Calculated properties

HSE06+D3 predicts that Sb2S3 (P21/c) has an average layer-to-layer distance of 5.040 Å.
MACE-MPA-0 (machine-learned potential) gives Ir<sub>2</sub>RhCo<sub>3</sub> (P3m1) a mean atomic volume of 13.0 A^3/atom.
HSE06 predicts that the YScPd<sub>2</sub> (110) surface (P4/mmm) (film thickness 9.5 Å) has a calculated energy gap of 0.00 eV.
rVV10 gives a freestanding sheet of ordered MoS<sub>0.5</sub>SeTe<sub>0.5</sub> (C2/m) (1 layer thick) a ΔH<sub>f</sub> of -0.47 eV atom⁻¹.
MACE-MPA-0 (machine-learned potential) predicts that Cs<sub>8</sub>AgAuBr<sub>6</sub> (Immm) has a transverse elastic wave velocity in the polycrystal of 0.963 km s⁻¹ and an elastic Debye temperature θ<sub>D</sub> of 86.75 K.
PBEsol gives a P<sub>i</sub><sup>0</sup> center in ordered Ga<sub>0.375</sub>Al<sub>0.625</sub>P (Amm2) (32-atom simulation cell, with respect to the elemental phases) an E<sub>f</sub> of 3.18 eV.
PBEsol predicts that the (001) surface of tetragonal CsO2 (I4/mmm) (7.1 Å film) has a density of states N(E) averaged over approximately E<sub>F</sub> ± 0.2 eV of 2.242 states/eV per atom.
HSE12s predicts that the (11-20) surface of La2CoNiO6 (R-3) (8.1 Å film) has a maximum site-projected spin moment of 3.058 μB.
In the lab, undoped Li2Ti6O13 (C2/m) shows a band gap of 3.52 eV (powder). r2SCAN+D3(BJ)-ATM predicts that In substituting for Ti (site 2 of 3) in Li2Ti6O13 (C2/m) (1 in 12) has a calculated largest energy gap near the Fermi level of 2.387 eV and a calculated ε(lowest unoccupied) − ε(highest occupied) of 0.857 eV.
LDA predicts that a V<sub>Nb</sub><sup>0</sup> center in NbW<sub>3</sub>S<sub>6</sub>Se<sub>2</sub> (P3m1) (48-atom simulation cell, with respect to the elemental phases) (remark: doubtful: it includes the strain energy of another functional's geometry) has an E<sub>f</sub> of 5.90 eV.
HISS gives the (100) surface of Rb2PtAs2 (Cmcm) (6.6 Å film) a valence band maximum below the vacuum level of 2.29 eV.
PBEsol gives Nb2MoAl3N6 (P3m1) a density of states N(E) averaged over approximately E<sub>F</sub> ± 0.4 eV of 0.504 states/eV per atom.